Simulation summary

crystal; symmetry; system; measured; theory; result
NbTiBiSrO₆; F-43m, cubic; -; -; r²SCAN; "photon-energy span of the optically clear window above the lowest-lying plasmon mode 1.56 eV; spectral width of the hyperbolic region 0.00 eV; chroma √(a*² + b*²) 81; CIELAB lightness 76; CIELAB red–green component 0.00; CIE b* 81"
copper selenite; Pnma, orthorhombic; -; -; r²SCAN+U; bulk modulus K 11 GPa
BiAgBa₂; Amm2, orthorhombic; -; -; r²SCAN+rVV10; computed electronic band gap 0.00 eV
rhombohedral neodymium oxyfluoride (0001) surface; -; -; -; r²SCAN+rVV10; surface energy 0.65 J m-2
magnesium iron hydride; Fm-3m, cubic; temperature: 300; -; Boltzmann equation in r²SCAN; "average lattice thermal conductivity at 300 K (r2SCAN) 7.5 W/(m K); worst-direction phonon thermal conductivity kph at 300 K (Boltzmann transport, r2SCAN) 7.50 W/(m K); ratio of maximum to minimum directional lattice thermal conductivity at 300 K from the Boltzmann transport equation with the r2SCAN functional 1.00; mean fractional phonon linewidth ⟨Γ/ω⟩ at T = 300 K from r²SCAN 6.4 %; coherence fraction κC/(κP + κC) at 300 K from r2SCAN BTE calculations 7.00 %"
MoWO₆; P-1, triclinic; -; -; r²SCAN+U; "electronic contribution to the dielectric constant 5.39; lowest optical phonon frequency ω_opt(Γ) 65 cm-1; highest zone-centre phonon wavenumber with the longitudinal-optical (LO) correction 1047 cm-1; ω_min of the polar optical modes 133 cm-1; static birefringence 4.00"
TiGaHgLaO₆; Pc, monoclinic; -; -; r²SCANh; average volume per atom 11.5 Å^3/atom
24R-SiC; R3m; -; -; HSE; net magnetization 0.00 Bohr magnetons per atom
thionyl fluoride; P2₁/c, monoclinic; -; -; HSE06+D3; heat of formation -1.59 eV/atom
YNbO4; P2/c; -; -; r²SCAN+rVV10; bulk modulus K 166 GPa
BeZn₃HgSe₅; P1, triclinic; -; -; r²SCAN+rVV10; heat of formation -0.72 eV/atom
Sn₂NaRbSb₂; P3m1, trigonal; -; -; r²SCAN+rVV10; net magnetization 0.00 Bohr magnetons per atom
AgGaTe2; I-42d; temperature: 300; thermal conductivity 1 W/(m K) (chalcopyrite, 300 K); Boltzmann equation in r²SCAN+rVV10; "isotropically averaged lattice contribution to the thermal conductivity at 300 K (vdW-corrected r2SCAN) 1.58 W/(m K); worst-direction phonon thermal conductivity kph at 300 K (Boltzmann transport, r2SCAN) 1.52 W/(m K); ratio of maximum to minimum directional lattice thermal conductivity at 300 K from the Boltzmann transport equation with the r2SCAN functional 1.05; r2SCAN BTE mode-averaged phonon linewidth normalized by frequency at 300 K 3.30 %; coherence fraction κC/(κP + κC) at 300 K from r2SCAN BTE calculations 6.00 %"
Sc₆C₂O₂N; C2/m, monoclinic; -; -; r²SCAN; net magnetization 0.00 Bohr magnetons per atom
LiZn2AlS4; I-4; -; -; HSE; net magnetization 0.00 Bohr magnetons per atom
KSi3As3; Cmc21; -; -; r²SCAN; electronic contribution to the dielectric constant from r2SCAN 7.39
alpha-tantalum hemicarbide; -; -; formation enthalpy -51 kcal/mol (298 K); r²SCAN; heat of formation -0.70 eV/atom
In₂Ru₃Sb₅ (321) surface; I-43m, cubic; -; -; r²SCAN+rVV10; surface energy 1.30 J m-2
SnCa₄Te₅; P4/nmm, tetragonal; -; -; r²SCAN+rVV10; average volume per atom 32.0 Å^3/atom
CoUC₂; P4/nmm, tetragonal; -; -; PBEsol, quasi-harmonic to first order; "PBEsol coefficient of linear thermal expansion (CLTE) at 300 K, averaged over the three axes 6.3 ×10⁻⁶ K⁻¹; average linear thermal expansion coefficient from 300 to 1000 K calculated with PBEsol 7.6 ×10⁻⁶ K⁻¹; PBEsol Grüneisen parameter γ at 300 K 1.68; isochoric thermal pressure coefficient at 300 K calculated with the PBEsol functional 5.16 MPa/K"
Ba3Sn2SbO9; P-3m1; -; -; r²SCAN; "density 6.98 g cm⁻³; decomposition energy (negative if stable) 33 meV/atom; E_coh 5.08 eV/atom; electronic DOS g(EF) 0.05 per eV per atom"
Pd₂Nb₇Li₃; P4/mmm, tetragonal; -; -; isotropic Eliashberg theory in PBEsol; isotropic Eliashberg Tc 3.2 K
WPb₃O₆; R3, rhombohedral; -; -; HSE; "electronic contribution to the dielectric constant 5.39; lowest optical phonon frequency ω_opt(Γ) 61 cm-1; highest zone-centre phonon wavenumber with the longitudinal-optical (LO) correction 842 cm-1"
Zr₄N₃H; R3m, rhombohedral; -; -; isotropic Eliashberg theory in r²SCAN; isotropic Eliashberg Tc 0.4 K
sodium cobalt oxide; P6₃mc, hexagonal; -; -; r²SCAN+U; "shear modulus G 98 GPa; elastic modulus (E) 243 GPa"
GaIn₂SiSe₃; P-3m1, trigonal; -; -; an independent-particle absorption spectrum (r²SCAN, shifted to HSE06's gap); "computed energy of the absorption threshold above the fundamental gap 0.14 eV; birefringence value (Δn) at λ = 589 nm 0.063; refractive index n (λ = 589 nm) 3.11"
LaGe; Cmcm; -; -; r²SCAN; bulk modulus K 67 GPa
Nb₃TiO₆; R-3, rhombohedral; -; -; r²SCAN; heat of formation -2.79 eV/atom
rutile germanium dioxide; P4₂/mnm, tetragonal; -; GeO2 (P42/mnm): thermal conductivity 52.9 W/(m K) (film, 1100 nm, along c, 300 K, time-domain thermoreflectance); r²SCAN; "κph,a (300 K, r2SCAN BTE) 39.02 W/(m K); lattice thermal conductivity along the b axis at 300 K (BTE, r2SCAN) 39.02 W/(m K); lattice contribution to the c-axis thermal conductivity at 300 K from Boltzmann transport theory at the r2SCAN level 62.30 W/(m K); phonon MFP at 50% of cumulative κL at 300 K from the Boltzmann transport equation with r2SCAN 62.0 nm; mean κ_lat at 300 K with no phonon–isotope scattering (r2SCAN phonon BTE) 49.36 W/(m K); 4-phonon to total scattering rate ratio for heat-carrying modes (phonon BTE, r2SCAN, 300 K) 2.0 %"
NiO; Fm-3m; temperature: 300; -; Boltzmann equation in PET-OMat, on a structure that the potential relaxed and DFT didn't; "mean frequency-normalised phonon linewidth at 300 K from MLIP-based Boltzmann transport 2.21 %; wave-like tunneling fraction of κL at 300 K from the Boltzmann transport equation with a machine learning potential 0.58 %; relative weight of the four-phonon channel in the scattering of phonons that carry heat, from MLIP-based Boltzmann transport at 300 K 13.8 %; mean free path above which phonons carry half of the heat at 300 K (Boltzmann transport, machine-learned potential) 168.7 nm"
Ni₆CuO₈; Fm-3m, cubic; -; -; r²SCAN; "shear modulus G 90 GPa; elastic modulus (E) 234 GPa"
Re₂TiO₆; P-31m, trigonal; -; -; HSE; "computed minimum vertical gap between the valence and conduction bands 0.15 eV; computed band gap in the presence of spin-orbit coupling 0.00 eV"